{"compound": "NiAs-type CrTe", "space_group": "No. 194", "system": "(112̄0) face, thickness t = 8.1 Å", "method": "PBEsol", "electron work function [eV]": 4.30}
{"compound": "NiZnAl₂", "space_group": "No. 11", "system": "(100) face, thickness t = 18.6 Å", "method": "BLYP", "electron work function [eV]": 3.40}
{"compound": "WN", "space_group": "No. 186", "system": "(101̄0) face, thickness t = 10.0 Å", "measured": "WN (phase not stated): work function 5 eV (capacitor top electrode material)", "method": "PBEsol", "electron work function [eV]": 4.90}
{"compound": "PdNb₂S₆", "system": "neutral point defect V_Nb in a sheet, 27-atom supercell", "method": "LDA", "remark": "doubtful", "electron work function [eV]": 5.42}
{"compound": "Bi-I", "system": "(0001) face, thickness t = 15.5 Å", "measured": "Bi (A7, R-3m): work function 4.36 eV (photoelectric)", "method": "r²SCAN+rVV10", "remark": "doubtful", "electron work function [eV]": 4.17}
{"compound": "AgCrS₂", "space_group": "No. 160", "system": "(112̄0) face, thickness t = 3.5 Å", "method": "LDA", "electron work function [eV]": 4.96}
{"compound": "Ru₂B₃", "space_group": "No. 194", "system": "(101̄0) face, thickness t = 10.0 Å", "method": "PBEsol", "electron work function [eV]": 5.12}
{"compound": "LiMg₂Pt", "space_group": "No. 225", "system": "(110) face, thickness t = 4.5 Å", "method": "PBEsol", "electron work function [eV]": 3.58}
{"compound": "PdAu₄", "space_group": "No. 12", "system": "(001) face, thickness t = 12.0 Å", "method": "revPBE", "electron work function [eV]": 4.73}
{"compound": "LaNi₂As₂", "space_group": "No. 129", "system": "(100) face, thickness t = 4.2 Å", "method": "PBEsol", "electron work function [eV]": 4.03}
{"compound": "Ni₂B", "space_group": "No. 140", "system": "(100) face, thickness t = 5.0 Å", "method": "r²SCAN", "electron work function [eV]": 4.35}
{"compound": "LiZn", "system": "(111) film, about 14 Å thick", "method": "PBE", "electron work function [eV]": 2.93}
{"compound": "corundum-type Ti₂O₃", "system": "(0001) face, thickness t = 4.7 Å", "measured": "Ti2O3 (R-3c): work function 3.9 eV (single crystal, (10-12) face, UHV cleaved)", "method": "r²SCAN", "electron work function [eV]": 3.06}
{"compound": "W₂Si₃Ge", "space_group": "No. 38", "system": "(010) face, thickness t = 4.6 Å", "method": "PBE", "electron work function [eV]": 4.64}
{"compound": "HfTiSSe₃", "space_group": "No. 6", "system": "2D sheet, number of layers: 2", "method": "PBE+D3(BJ)", "electron work function [eV]": 5.36}
{"compound": "Cu", "space_group": "Fm-3m", "system": "(111) surface, 16.8 Å film", "measured": "work function 4.76 eV ((111) face, photoelectric)", "method": "r²SCAN", "electron work function [eV]": 4.78}
{"compound": "MgZnO₂", "space_group": "No. 65", "system": "(010) face, thickness t = 15.4 Å", "method": "PBE", "electron work function [eV]": 5.16}
{"compound": "Nb", "space_group": "No. 229", "system": "(110) face, thickness t = 11.7 Å", "measured": "work function 4.63 eV ((110) face)", "method": "PBE", "electron work function [eV]": 4.55}
{"compound": "GaTe", "system": "neutral point defect V_Ga (site 3 of 3) in a sheet, 36-atom supercell", "method": "PBE", "electron work function [eV]": 5.10}
{"compound": "Ta₂Se", "space_group": "No. 129", "system": "(100) face, thickness t = 8.4 Å", "method": "RPBE", "electron work function [eV]": 3.59}
{"compound": "Li₅Al₄", "space_group": "No. 164", "system": "(101̄0) face, thickness t = 3.8 Å", "method": "PBE", "electron work function [eV]": 2.02}
{"compound": "rock-salt HfN", "space_group": "Fm-3m", "system": "(001) surface, 11.2 Å film", "measured": "HfN (Fm-3m): work function 3.7 eV", "method": "PBEsol", "electron work function [eV]": 2.30}
{"compound": "Sn₃Si₂CGe₄", "space_group": "No. 44", "system": "(100) face, thickness t = 6.0 Å", "method": "PBE+D3(BJ)", "electron work function [eV]": 4.41}
{"compound": "VSnO4", "space_group": "Cmmm", "system": "(100) surface, 9.7 Å film", "method": "PW91", "electron work function [eV]": 6.78}